DFT results

When LiAgSbNbO6 (space group R3, no. 146) is calculated with SevenNet-l3i5+D3(BJ) (machine-learned potential), the VRH shear modulus G is 72.67 GPa, the Hill-averaged Young's modulus is 188.0 GPa, the c11 is 251.8 GPa, the c12 is 92.03 GPa, the c13 is 110.8 GPa and the c33 is 234.5 GPa.

We ran MACE-MPA-0 (machine-learned potential) on Ni3Pt3Fe2 (space group P4mm, no. 99) and found that its VRH shear modulus G is 97.03 GPa, its Hill-averaged Young's modulus is 254.4 GPa, its c11 is 318.5 GPa, its c12 is 171.4 GPa, its c13 is 182.7 GPa and its c33 is 307.1 GPa.

When GeSi5C6 (space group P3m1, no. 156) (lattice parameters set to SnSi5C6 values) is calculated with DFT-PBEsol, the VRH shear modulus G is 168.1 GPa, the Hill-averaged Young's modulus is 379.6 GPa, the c11 is 416.7 GPa, the c12 is 71.88 GPa and the c13 is 27.31 GPa.

We ran MACE-MPA-0 (machine-learned potential) on ScInO3 (space group R3c) and found that its VRH shear modulus G is 71.39 GPa, its Hill-averaged Young's modulus is 186.7 GPa, its c11 is 274.5 GPa, its c12 is 134.2 GPa, its c13 is 103.9 GPa and its c33 is 234.3 GPa.

We ran DFT-PBE on rocksalt PbTe (space group Fm-3m, no. 225) and found that its VRH shear modulus G is 23.99 GPa, its Hill-averaged Young's modulus is 59.59 GPa, its c11 is 104.3 GPa, its c12 is 5.55 GPa and its c44 is 14.11 GPa. Experimentally, PbTe (Fm-3m) has a shear modulus of 22 GPa (cubic, polycrystal, 293 K, isotropic average from single-crystal data), a Young's modulus of 56 GPa (cubic, polycrystal, 293 K, isotropic average from single-crystal data), a C11 of 108 GPa (303.2 K, measured by Houston et al.), a C12 of 7.7 GPa (300 K) and a C44 of 13.43 GPa (altaite, 298 K).

We ran DFT-PBE on Ge11Sn (space group P3m1, no. 156) and found that its VRH shear modulus G is 39.60 GPa, its Hill-averaged Young's modulus is 96.22 GPa, its c11 is 112.7 GPa, its c12 is 33.71 GPa, its c13 is 19.76 GPa and its c33 is 134.6 GPa.

When MgSnN2 (space group P3m1) (on the lattice of MgGeN2) is calculated with DFT-PBEsol, the VRH shear modulus G is 43.10 GPa, the Hill-averaged Young's modulus is 121.9 GPa, the c11 is 331.6 GPa, the c12 is 213.9 GPa and the c13 is 177.9 GPa.

We ran PET-MAD-S 1.6 (machine-learned potential) on Pt3Zn3Sn2 (space group Pmm2) and found that its VRH shear modulus G is 25.74 GPa and its Hill-averaged Young's modulus is 71.31 GPa.

When Hg2GeSe4 (space group Aem2) is calculated with PET-OMAD-S (machine-learned potential), the VRH shear modulus G is 14.23 GPa, the Hill-averaged Young's modulus is 37.34 GPa, the maximum zone-centre phonon frequency ω_max of the modelled cell is 265.5 cm^-1, the ΔE vs. I-4 order is 51.78 meV/atom, the Poisson's ratio (Hill) is 0.312 and the vL (polycrystal) is 2.691 km s⁻¹.

We ran PET-MAD-S 1.6 (machine-learned potential) on HgCdSe2 (space group Pmn21, no. 31) and found that its VRH shear modulus G is 14.04 GPa, its Hill-averaged Young's modulus is 38.30 GPa, its Poisson's ratio (Hill) is 0.364, its vL (polycrystal) is 3.142 km s⁻¹, its speed of sound (shear waves, polycrystal) is 1.451 km s⁻¹ and its Debye temperature from elastic constants is 157.8 K.

We ran PET-OMat-S (machine-learned potential) on InScN2 (space group P3m1, no. 156) and found that its VRH shear modulus G is 50.54 GPa, its Hill-averaged Young's modulus is 134.0 GPa, its c11 is 212.3 GPa, its c12 is 105.3 GPa, its c13 is 90.85 GPa and its c33 is 166.9 GPa.

When SnBaS2 (space group R-3m, no. 166) (lattice parameters set to PbSnS2 values) is calculated with DFT-PBE, the VRH shear modulus G is 28.65 GPa, the Hill-averaged Young's modulus is 76.19 GPa, the c11 is 110.2 GPa, the c12 is 42.89 GPa and the c13 is 67.40 GPa.

We ran MACE-MPA-0 (machine-learned potential) on In2Sc2YN5 (space group Imm2, no. 44) and found that its VRH shear modulus G is 107.9 GPa, its Hill-averaged Young's modulus is 268.4 GPa, its Poisson's ratio (Hill) is 0.243, its vL (polycrystal) is 7.146 km s⁻¹, its speed of sound (shear waves, polycrystal) is 4.162 km s⁻¹ and its Debye temperature from elastic constants is 588.4 K.

We ran EAM (force field) on AgZr (space group P4/mmm, no. 123) and found that its VRH shear modulus G is 27.92 GPa, its Hill-averaged Young's modulus is 77.57 GPa, its energy relative to the P4/nmm phase is 17.40 meV/atom, its Poisson's ratio (Hill) is 0.389, its vL (polycrystal) is 4.344 km s⁻¹ and its speed of sound (shear waves, polycrystal) is 1.851 km s⁻¹.

When NaNiF3 (space group Pm-3m, no. 221) (lattice parameters set to NiHgF3 values) is calculated with MACE-MPA-0 (machine-learned potential), the VRH shear modulus G is 31.54 GPa, the Hill-averaged Young's modulus is 80.23 GPa, the c11 is 112.9 GPa, the c12 is 31.49 GPa, the c44 is 26.57 GPa and the Poisson's ratio (Hill) is 0.272.

When SnGeO4 (space group I-4m2, no. 119) is calculated with DFT-PBE, the VRH shear modulus G is 62.53 GPa, the Hill-averaged Young's modulus is 165.2 GPa, the c11 is 275.1 GPa, the c12 is 74.68 GPa and the c13 is 116.1 GPa.